| Crystal | Symmetry | Case | Method | Volume [Å³ per atom] | lab value |
|---|---|---|---|---|---|
| AlB7P8 | #187 | - | GFN1-xTB (tight binding) | 17.2 | - |
| In4N3As | #25 | - | TPSS | 18.6 | - |
| wurtzite GaP | - | +1% axial strain in the [11-20] direction | DFT (PBEsol) | 20.2 | unstrained GaP (F-43m): volume 20.24 Å³/atom (diffraction) |
| RuZrSrBaO6 | #47 | - | DFT (PBE) | 13.8 | - |
| InScY2N4 | #8 | - | PET-OMAD-S (machine-learned potential) | 13.1 | - |
| PbSi3C2Ge2 | P3m1 | - | PET-OMAD-S (machine-learned potential) | 16.2 | - |
| Ge5C | #189 | (0001) plane strained biaxially by +2% | DFT (PBE) | 20.0 | - |
| MgFe2O4 | I41/amd | -2.4% uniaxial strain along [100] | DFT (PBEsol) | 10.6 | unstrained MgFe2O4 (P4122): volume 9.98 Å³/atom (diffraction) |
| InBP2 | #160 | - | PET-MAD-S 1.6 (machine-learned potential) | 18.2 | - |
| In5IrLa | #123 | (001) plane strained biaxially by +1.6% | DFT (PBE) | 25.5 | - |
| HfZr3O8 | Amm2 | at 10 GPa | DFT (PBE) | 10.9 | - |
| AlScY6N8 | #10 | +1% axial strain in the [100] direction | PET-MAD-S 1.6 (machine-learned potential) | 13.6 | - |